Calculated properties

| compound | symmetry | experimental value | theory | shear elastic modulus [GPa] | E-modulus [GPa] |
|---|---|---|---|---|---|
| magnesium germanium nitride (MgGeN2) | Pca2_1, orthorhombic | - | r2SCAN+rVV10 | 90 | 228 |
| As1 Nd1 Se1 | Amm2, orthorhombic | - | r2SCAN+rVV10 | 45 | 112 |
| Al1 Pt4 Ti1 Zn2 | P4/mmm, tetragonal | - | DFT-PBEsol | 86 | 227 |
| calcium metaniobate (CaNb2O6) | C2/m, monoclinic | - | DFT-r2SCAN | 52 | 133 |
| As1 Cd4 P3 Sb4 | C2, monoclinic | - | DFT-r2SCAN | 21 | 54 |
| B1 Ni4 Si1 | P-6, hexagonal | - | DFT-r2SCAN | 70 | 192 |
| akimotoite (magnesium metasilicate) | - | shear modulus 131 GPa (single crystal, Brillouin spectroscopy); MgSiO3 (phase not stated): Young's modulus 90 GPa (ceramic) | DFT-r2SCAN | 134 | 332 |
| Sc2Ti2O7 | Fd-3m | - | DFT-r2SCAN | 107 | 275 |
| Mg2 O6 Sb1 Tl1 | R3, rhombohedral | - | r2SCAN+rVV10 | 72 | 187 |
| K2Ni3TeO8 | P21/c | - | r2SCAN+U | 36 | 94 |
| trifluorosulfonium tetrafluoroborate ((SF3)(BF4)) | R3, rhombohedral | - | optB86b-vdW | 3.1 | 8.2 |
| Ag1 B1 O4 Zn2 | I-42m, tetragonal | - | DFT-r2SCAN | 49 | 133 |
| Cu2GaAlSe4 | I-42m | - | DFT-r2SCAN | 31 | 82 |
| I1 In1 S4 Sb2 | C2/m, monoclinic | - | r2SCAN+rVV10 | 21 | 51 |
| Ti3Sn7O20 | Cmmm | - | DFT-r2SCAN | 104 | 268 |
| H4 Sc1 Ti1 | P4/mmm, tetragonal | - | r2SCAN+rVV10 | 80 | 194 |
| H6 Mg1 Zr2 | P-3m1, trigonal | - | DFT-PBEsol | 33 | 88 |
| Ag1 B3 Mg2 | Cmcm, orthorhombic | - | DFT-r2SCAN | 77 | 190 |
| Mo1 O2 Sc1 | C2/c, monoclinic | - | r2SCAN+U | 64 | 167 |
| Hf5 N5 O2 | C2/m, monoclinic | - | DFT-r2SCAN | 144 | 364 |
| magnesia (MgO) | - | shear modulus 131 GPa (periclase, 298 K, VRH aggregate from single-crystal moduli), Young's modulus 320 GPa (cubic) | DFT-r2SCAN | 135 | 319 |
| Mg2Ta3In3Bi7 | P4/nmm | - | DFT-r2SCAN | 11 | 29 |
| C4 P1 Si3 | P-43m, cubic | - | DFT-PBEsol | 144 | 356 |
| Pb1 Pd1 Zr1 | F-43m, cubic | - | DFT-r2SCAN | 39 | 106 |
| tantalum(V) oxybromide (TaOBr3) | P2_1/m, monoclinic | - | r2SCAN+rVV10 | 15 | 38 |
| Al4 Ge1 Sn1 Te2 | I-42m, tetragonal | - | r2SCAN+rVV10 | 30 | 76 |
| Na1 O6 Ta1 Te1 | Imma, orthorhombic | - | DFT-r2SCAN | 93.5 | 225 |
| NiAs-type VP | P63/mmc | - | DFT-r2SCAN | 110 | 255 |
| P1 Pt1 W1 | Pnma, orthorhombic | - | DFT-PBEsol | 59 | 163 |
| O8 Pd3 Sn1 | Pm, monoclinic | - | DFT-r2SCAN | 43 | 109 |
| Au1 Li2 Ta1 Te4 | C2/m, monoclinic | - | DFT-r2SCAN | 15 | 40 |
| Bi4Sb2Te3 | P-3m1 | - | r2SCAN+D4 | 24 | 58 |